Simulation summary

Fe3AlGe2 [P6/mmm], spin-polarized, FM | PBEsol | net moment 0.69 μB per atom
Co2Ni2Cu3 [Imm2], at 8 GPa | PBEsol | net moment 0.59 μB per atom
inverse Heusler Mn2CoGe [F-43m], -1.5% biaxial strain in the (001) plane | WC | net moment 0.75 μB per atom [measured: unstrained Mn2CoGe (F-43m): saturation moment per atom 0.7475 μB (polycrystal, 5 K, SQUID)]
H2MnO2 [C2/m] | r2SCAN+rVV10 | net moment 0.00 μB per atom
Sr3NiN2O [P4/mmm], -0.75% biaxial strain parallel to (001) | EV93 | net moment 0.00 μB per atom
Mn4Co3Pt [P4/mmm] | OFR2 | net moment 2.13 μB per atom
YFeB [P4/nmm], +1% biaxial strain in the (001) plane | PBEsol (remark: doubtful) | net moment 0.21 μB per atom
AlMo2Mn [F-43m] | AM05 (remark: not the ground state) | net moment 0.47 μB per atom
CsCl-type plutonium monosulfide | SOGGA | net moment 2.88 μB per atom
FeIr8 [I4/mmm], +1% biaxial strain parallel to (001) | PBEsol | net moment 0.16 μB per atom
L12 Fe3Ga | MVS | net moment 1.85 μB per atom
BaYFeNiO5 [P4mm] | LDA (remark: doubtful) | net moment 0.35 μB per atom
MnPt7Si2 [I4/mmm] | LDA | net moment 0.41 μB per atom
NbMoCo3Al3 [Pmm2] | MS-PBEl | net moment 0.54 μB per atom
Mn3Co4Ga [P4/mmm] | v2-sregTM | net moment 1.50 μB per atom
VCu7 [Fm-3m] | PBEsol+SOC | net moment 0.36 μB per atom
LiSmAu2P2 [P-3m1] | BEEF-vdW | net moment 0.90 μB per atom
EuSrTi2O6 [I-42m], pressurized to 6 GPa | mBEEF | net moment 0.70 μB per atom
VPd6In [P4/mmm] | r2SCAN+SOC | net moment 0.14 μB per atom
BaFeS2O8 [P-3m1], under uniaxial strain of +0.75% in the [0001] direction | r²SCAN | net moment 0.33 μB per atom
V2MoS4Se2 [P-6m2], keeping the W2MoS4Se2 lattice | rev-vdW-DF2 | net moment 0.17 μB per atom
UNiBi2 [P4/nmm] | AM05 (remark: not the ground state) | net moment 0.45 μB per atom
ZnNi5 [R32] | LDA | net moment 0.30 μB per atom
CoPt2Pd2 [I4/mmm] | PBEsol | net moment 0.60 μB per atom
Fe6PtNi [I4/mmm] | AM05 | net moment 2.00 μB per atom
Mn3Sn [P63/mmc], at 6 GPa | LDA | net moment 1.05 μB per atom
Ti2Mo2AgCu5 [P4mm] | r2SCAN+rVV10 | net moment 0.07 μB per atom
rosiaite-type NiSb2O6 [P-31m] | HSE06 | net moment 0.22 μB per atom
TiTaNiAl5 [P4/mmm] | r²SCAN | net moment 0.17 μB per atom
UAsTe [P4/nmm], +4.5% biaxial strain in the (001) plane, other dimensions held | AM05 | net moment 0.73 μB per atom [measured: unstrained UAsTe (I4/mmm): saturation moment per atom 0.43 μB (magnetization)]
Mn2Fe3Co2Ni3 [P4/mmm] | r²SCAN | net moment 1.97 μB per atom
Fe2Mo [P6_3/mmc], -0.75% biaxial strain parallel to (11-20) | vdW-DF2 (remark: doubtful) | net moment 0.43 μB per atom